GGA-PBEsol gives calcium metaborate-I a calculated bandgap of 5.2 eV. r²SCAN+rVV10 predicts that SnGeTeS (R3m) has a mass density of 5.55 g/cm^3, an energy above the lowest-energy combination of other phases of 76 meV atom⁻¹ and an atomisation energy per atom of 3.50 eV/atom. r²SCAN gives scheelite-type rubidium perrhenate a cell volume per atom of 19 Å3/atom. r²SCAN gives Ti₈IrPt₇Ge₈ (F4̄3m) a net spin moment of 0.0 μ_B/atom. HSE gives NiMo₄S₈ (P6₃mc) a calculated minimum vertical gap between the valence and conduction bands of 1.45 eV and a bandgap calculated with spin–orbit coupling (SOC) of 0.59 eV. r²SCAN+rVV10 predicts that Sc₃In₃Se₄S₂ (P3̄m1) has a cell volume per atom of 24 Å3/atom. r²SCAN gives La₉Gd₃OCl₃₄ (Pm) (remark: the magnetic order is undecided) a max. atomic moment of 6.86 μB, a magnetization of 0.07 T and an E(lowest non-FM order) − E(FM) of -1 meV per magnetic atom. Measurements on AgBiI4 (alloy, Fd-3m) find a smallest direct gap of 1.8 eV (film, UV-vis absorption). r²SCAN+rVV10 gives silver tetraiodobismuthate (P4₁22) a calculated minimum vertical gap between the valence and conduction bands of 2.37 eV. a fit to the RPA's screening (on r²SCAN's bands) gives CuAlTe2 (P-4m2) a range-separation parameter of the model dielectric function of 1.18 Å⁻¹. In experiments on PtBi2 (pyrite, Pa-3), the density is 13.526 g/cm³ (298 K). r²SCAN+rVV10 gives pyrite-type platinum dibismuthide (no spin) a mass density of 13.29 g/cm^3, an atomisation energy per atom of 3.97 eV/atom and an electronic density of states at the Fermi level N(EF) of 0.27 per eV per atom. r²SCAN gives NiHg₃Pb (R3̄m) (remark: the magnetic order is undecided) a max. atomic moment of 0.08 μB, a magnetization of 0.01 T, a magnitude of the spin polarization at the Fermi level of 4 % and an E(lowest non-FM order) − E(FM) of 0.0 meV per magnetic atom. r²SCAN gives Zr₃Se(211) (P4₂/n) a work function of 3.6 eV.